Calculated properties

| Compound | Symmetry | Case | Method | Remark | Calculated Eg^dir [eV] | experiment |
|---|---|---|---|---|---|---|
| GaInSe2 | - | two-dimensional crystal | DFT-PBEsol | - | 1.661 | - |
| orthorhombic molybdenum trioxide | Pna21, no. 33 | - | HSE06@PBE | - | 3.235 | MoO3 (orthorhombic alpha-MoO3, Pnma): smallest direct gap 3.2 eV (nanostructure, diffuse reflectance spectroscopy) |
| monoclinic zirconium titanate | Cm, no. 8 | -0.8% axial strain in the [010] direction | DFT-PBEsol | - | 3.265 | unstrained ZrTiO4 (alloy, Pbcn): band gap 3.65 eV (diffuse reflectance at room temperature) |
| TaNbSe2S2I4 | - | sheet | DFT (LDA) | - | 1.402 | - |
| ZnSnO3 | R32 | at 2.5 GPa | HSE06@PBE | - | 3.143 | ZnSnO3 (R-3) at ambient pressure: band gap 3.7 eV (powder, optical absorption) |
| rhombohedral AlIn3O6 | R3, no. 146 | - | PBEsol0 | - | 4.114 | - |
| KLaHf2Se6 | P4/mmm | - | WC | doubtful: the gap is so narrow that the bands may be crossed or inverted | 0.503 | - |
| trigonal InScYN3 | P3m1, no. 156 | (0001) biaxial strain, ε = -1.5% | DFT-PBE | - | 1.923 | - |
| LiAsF6 | R-3 | +1.6% biaxial strain in the (0001) plane, other dimensions held | DFT-PBEsol | - | 4.965 | - |
| ScAlO3 | I4/mcm | - | DFT-PBEsol | - | 2.751 | - |
| tetragonal ZrHfSrBaO6 | P42/mmc, no. 131 | - | DFT-HSE06 | - | 4.967 | - |
| InAlAsSb | R3m | - | PBE+D3(BJ) | - | 0.158 | - |
| rutile-type silica | - | [001], [110] shear strain component = +4.5% | DFT-PBE | - | 4.984 | unstrained SiO2 (P42/mnm): optical gap 8.75 eV (single crystal, 290 K, optical absorption threshold) |
| tetragonal SnTiPb2O6 | P4/mmm, no. 123 | - | DFT-PBE | - | 1.864 | - |
| Hf3N4 | Fd-3m | - | DFT (LDA) | - | 0.865 | Hf3N4 (I-43d): band gap 1.8 eV (at an unstated temperature, by x-ray absorption and emission) |
| monoclinic lanthanum tantalate | P2/c, no. 13 | [001], [010] shear strain component = +2.25% | AM05 | - | 4.063 | - |
| monoclinic Zn4CdMgO6 | P2/m, no. 10 | (001) biaxial strain, ε∥ = +1.6%, ε⊥ = 0 | DFT-PBEsol | - | 0.867 | - |
| trigonal ZnCaMgO3 | P3m1, no. 156 | - | DFT-PBE | - | 1.827 | - |
| orthorhombic HgCd3S2Se2 | Pmm2, no. 25 | (100) biaxial strain, ε = +1.5% | B3LYP | - | 1.400 | - |
| hexagonal Ga2SeS | P63mc, no. 186 | (0001) biaxial strain, ε = -0.75% | HSE06@PBE | - | 2.185 | - |
| LiH | Fm-3m | -3% uniaxial strain along [110] | DFT (LDA) | - | 2.545 | - |
| InGa5N6 | Cm | - | HSE06@PBE | - | 2.482 | - |
| GaIn3Se3S | - | two-dimensional crystal, +1.2% in-plane biaxial strain | HSE06@PBE | - | 2.507 | - |
| rhombohedral KAsF6 | R-3 | -1.5% uniaxial strain along [11-20] | HSE06@PBE | - | 7.264 | - |